We ran DFT (r2SCAN) on Z-phase CrNbN (-0.5% biaxial strain in the (001) plane) and found that its DOS within ~0.2 eV of E_F is 0.351 states/eV per atom, its strain energy is 1.291 meV per atom and its half-trace of the in-plane stress tensor (compression negative) is -3.773 GPa.
When Hg-1223 (Cu3Ca2Ba2HgO8) is calculated with DFT (PBEsol), the heat of formation is -1.80 eV/atom.
We ran PW91 on CrNaSe2 (space group R-3m) and found that its volume is 21.0 A^3/atom. As measured, it has a volume of 20.50 Å³/atom (300 K, diffraction).
When SnInAu4 (space group R3) is calculated with DFT (PBEsol), the a-axis lattice constant is 5.496 angstrom, the lattice parameter c is 13.34 angstrom, the density is 14.57 g/cc and the average nearest-neighbour interatomic distance is 2.812 angstrom.
When ordered Hf0.5Ti0.5O2 (space group Pc) (+1.5% uniaxial strain along [001]) is calculated with DFT (r2SCAN) (remark: doubtful), the effective mass of electrons is 2.62 m_0.
When BaO2 (space group Pnma) (at 3 GPa) is calculated with DFT (r2SCAN) (remark: doubtful), the m_h* (harmonic average over directions) is 2.440 m_0.
We ran DFT (PBEsol) on MnAs (space group P63/mmc) (started as P63/mmc) and found that its heat of formation is -0.21 eV/atom. In experiments on it, the formation enthalpy is -57 kJ/mol (hexagonal, 298 K).
When ordered TiS1.5Te0.5 (space group R-3m) is calculated with DFT (PBE), the volume is 21.6 A^3/atom.
When Na2HgI4 (space group I-4) (on the lattice of Ag2HgI4) is calculated with DFT (PBEsol), the computed band gap is 2.09 eV.
When Nb4CN3 (space group R-3m) (+4.5% shear strain between [0001] and [1-100]) is calculated with DFT (PBEsol), the DOS within ~0.2 eV of E_F is 0.416 states/eV per atom, the strain energy is 13.34 meV per atom and the tangential stress is 8.544 GPa.
When tetragonal SrSnO3 (space group I4/mcm) is calculated with B3LYP, the computed band gap is 3.72 eV. Measurements on SrSnO3 (Pnma) find a band gap of 4.1 eV.
When CuCo (space group P3m1) (-1.5% biaxial strain in the (0001) plane) is calculated with MEAM (force field), the volume is 11.3 A^3/atom.
We ran DFT (r2SCAN) on Mn2MgSe4 (space group Fd-3m) (spins ferromagnetic) and found that its net magnetic moment μ is 1.14 μ_B/atom.
When TiSi2C2Sn (space group Imm2) is calculated with MACE-MPA-0 (machine-learned potential), the heat of formation is 0.14 eV/atom.
When an atomically thin sheet of ZrS2 is calculated with HSE06@PBE, the electron affinity χ is 5.47 eV.
We ran DFT (PBEsol) on Ruddlesden-Popper SnBa2O4 (space group I4/mmm) and found that its computed minimum direct band gap is 2.997 eV.
We ran DFT (PBEsol) on LaYCo4Cu4As4 (space group Pm) and found that its heat of formation is -0.44 eV/atom.
When L10 NiCu (space group P4/mmm) (+4.5% biaxial strain in the (100) plane) is calculated with DFT (PBE), the lattice parameter c is 3.769 angstrom, the density is 8.460 g/cc, the average nearest-neighbour interatomic distance is 2.433 angstrom, the shortest Ni–X distance (X in the first shell) is 2.433 angstrom and the first-shell Ni bond distance (max.) is 2.617 angstrom.
We ran LAK on Ni3Zn3GaSb (space group Amm2) and found that its computed band gap is 0.00 eV.
We ran SevenNet-0 (machine-learned potential) on Pt4Ru (space group I4/mmm) (-0.75% biaxial strain in the (001) plane) and found that its volume is 15.4 A^3/atom.
We ran hybrid DFT (HSE06) on ordered Sn0.25Ge0.125Si0.625 (space group P-42m) and found that its computed band gap is 0.77 eV.
We ran SevenNet-0 (machine-learned potential) on CrWSiN (space group Pmm2) (remark: doubtful: it relaxed to a cell whose proportions differ from the given one's by over 8%; without LO-TO splitting) and found that its highest phonon wavenumber at q = 0 (without LO–TO splitting) is 677 cm⁻¹.
When SrC2N2Te2 (space group C2/c) is calculated with DFT (PBEsol) (remark: doubtful), the effective mass of electrons is 1.44 m_0.
We ran MACE-MPA-0 (machine-learned potential) on HfSrCO (space group P3m1) and found that its elastic tensor component C44 is 12.93 GPa, its Hill-averaged Poisson ratio is 0.398, its isotropic aggregate V_P is 4.477 km/s, its transverse acoustic velocity v_T in polycrystalline form is 1.842 km/s and its Debye temperature from elastic wave velocities is 235.2 K.